Task: estimate the r²SCAN result for the (11-20) surface plane of Hg4CdSe2Te3 [R3m] (9.0 Å thick layer) (remark: doubtful: the cells may differ in a second way, such as a distortion that only some of them made, so their differences needn't come from the stated change).
Answer: E_vac − E_CBM 4.34 eV

Task: estimate the r²SCAN+D3(BJ)-ATM result for silicon replacing antimony (site 5 of 6) in GaInSb2 [Pm] (1 out of 12).
Answer: calculated highest occupied to lowest unoccupied eigenvalue gap 0.000 eV

Q: What does HSE give for MnNaKH6 [F-43m]?
A: The calculated bandgap is 4.43 eV.

Q: What does r²SCAN give for a (001) slab of PtFe2 (thickness ≈ 11 Å)?
A: The electron work function is 4.65 eV.

Q: What does GGA-PBEsol give for a neutral vacant aluminum site (site 2 of 3) in Al4Pt3MnY2 [P-4m2] (30-atom host supercell) (remark: doubtful: it relaxed to a cell whose proportions differ from the given one's by over 8%)?
A: The near-Fermi-level density of states (DOS, window half-width ≈ 0.4 eV) is 0.623 states/eV per atom, the spin polarization P close to the Fermi level is -12.87 %, the total spin magnetic moment of the cell is 7.865 μB and the maximum site-projected spin moment is 2.890 μB.

Task: estimate the HISS result for the (10-10) surface plane of SnMnTl2Cl6 [R-3] (8.6 Å thick layer) (remark: not the ground state).
Answer: E_vac − E_CBM 2.56 eV

Q: What does r²SCAN+rVV10 give for ZrHf2S2Se4 [P3m1]?
A: The unit-cell edge length a is 3.727 Å and the c is 18.27 Å.

Experiment gives bulk Ta2O5 (Amm2) a band gap of 4.0 eV (powder, diffuse reflectance).
Q: What does HSE give for the (001) surface of B-Ta2O5 [C2/c] (13.4 Å film)?
A: The calculated minimum direct energy gap is 4.171 eV.

Task: estimate the r²SCAN result for Ni2Ru4LuY5 [I4/mmm].
Answer: transverse wave speed cT in a polycrystalline solid 2.470 km/s and θD from the mean sound velocity 306.9 K

Q: What does HSE give for a neutral aluminum-on-nickel antisite defect (site 2 of 3) in Al6Ni3Co2Rh [Amm2] (24-atom host supercell) (remark: doubtful: the cells may be in different spin or electronic states, so their differences needn't come from the stated change)?
A: The near-Fermi-level density of states (DOS, window half-width ≈ 0.4 eV) is 0.238 states/eV per atom.

Task: estimate the PET-MAD-S 1.6 (machine-learned potential) result for a neutral nitrogen-on-carbon antisite defect in TaZr3C2N2 [R-3m] (32-atom cell, μi = μi(pure element)).
Answer: ΔEf -1.27 eV

Q: What does GGA-PBEsol give for a neutral vacant calcium site in InCaN [P4/nmm] (24-atom cell, μi = μi(pure element))?
A: The ΔEf is 5.21 eV.